When ZnO2 (Pa-3) is measured, the band gap is 4.6 eV (nanostructure, optical absorption). According to DFT-HSE06, pyrite-type zinc peroxide has a theoretical smallest direct gap of 4.61 eV and a theoretical band gap in the presence of spin-orbit coupling of 4.47 eV. According to DFT-HSE06, Na2CrNpO6 (space group P21/c) has a theoretical smallest direct gap of 2.17 eV. At the DFT-HSE06 level, KTlOsCl6 (space group C2) shows a theoretical smallest direct gap of 1.58 eV. At the r²SCAN+rVV10 level, Y2Se3 (space group P21/m) shows a theoretical smallest direct gap of 1.89 eV. According to r²SCAN+rVV10, In₃CaTl₃I₈ (space group R3̄m, rhombohedral) has a theoretical smallest direct gap of 1.85 eV and a theoretical band gap in the presence of spin-orbit coupling of 1.65 eV. At the DFT-HSE06 level, MgMn₂P₂O₈F₂ (space group P1̄, triclinic) shows a theoretical smallest direct gap of 3.39 eV. Experimentally, MnSe (P63mc) has a band gap of 3.5 eV (nanostructure, optical gap). At the DFT-HSE06 level, gamma-manganese(II) selenide shows a theoretical smallest direct gap of 3.32 eV. According to GW (G0W0@r²SCAN), Ba2PtO3 (space group Immm) has a theoretical smallest direct gap of 2.12 eV, a quasiparticle weight at the valence band maximum of 0.75, a quasiparticle renormalization factor Z at the CBM of 0.77, a theoretical band gap in the presence of spin-orbit coupling of 1.90 eV and a theoretical SOC-corrected minimum direct gap of 1.99 eV. According to DFT-HSE06, IrMgSr₂O₆ (space group Fm3̄m, cubic) has a theoretical smallest direct gap of 1.66 eV. At the DFT-HSE06 level, Rb₂BiCl₅O₂₀ (space group P1̄, triclinic) shows a theoretical smallest direct gap of 6.08 eV, a theoretical band gap in the presence of spin-orbit coupling of 4.86 eV and a theoretical SOC-corrected minimum direct gap of 4.86 eV. According to DFT-HSE06, CrRb₂H₅ (space group P4/mmm, tetragonal) has a theoretical smallest direct gap of 4.18 eV. According to DFT-HSE06, PuLa₂Na₃S₆ (space group C2/m, monoclinic) has a theoretical smallest direct gap of 2.71 eV.